At the MACE-MPA-0 (machine-learned potential) level, KNO2 (potassium nitrite) (Imm2, #44) shows a volume of 20 Å³ per atom. As measured, KNO2 (Cm) has a volume of 18.41 Å³/atom (diffraction).
According to r2SCAN meta-GGA, Ba2B2S5 (P1, #1) has a volume of 29 Å³ per atom.
At the SevenNet-0+D3(BJ) (machine-learned potential) level, CaMgSeS (Amm2, #38) shows a volume of 23 Å³ per atom.
At the SevenNet-l3i5 (machine-learned potential) level, the V-Ni compound V5Ni (Cmmm, #65) shows a volume of 13 Å³ per atom.